Calculated properties

- TiSiC₂ in P6₃mc, +1.5% (0001) biaxial strain: PBEsol energy relative to the unstrained structure 6.107 meV atom⁻¹, average of the two in-plane principal stresses (tension taken as positive) 5.691 GPa
- M'-type GdTaO₄: MACE-MPA-0 (machine-learned potential) formation energy per atom -3.4 eV per atom
- YSc₃InN₅ in Cm: PET-OMAD-S (machine-learned potential) Voigt–Reuss–Hill shear modulus 119.3 GPa, VRH Young's modulus 294.3 GPa
- Mn₂Co₃O₈ in Cmce: PBE+U volume 10 Å^3/atom
- CaCu3Pt4O12 in Im-3, on the lattice of CaCu3Mn4O12: PBE (remark: doubtful) net magnetic moment μ 0.1 μB/atom
- MgSc₂S₄ in Fd3̄m, in the MgIn₂S₄ lattice: HSE03 theoretical band gap 2.4 eV; vs experiment: unstrained MgSc2S4 (Fd-3m): band gap = 3.0 eV (powder, 300 K, optical)
- ordered Cs₂Hf₀.₅Ti₀.₅Cl₆ in R3̄m: PBE (remark: without LO-TO splitting) top zone-centre optical mode 350 cm^-1
- Sr2GeSi2O8 in P4bm: r2SCAN electron effective mass 0.42 m₀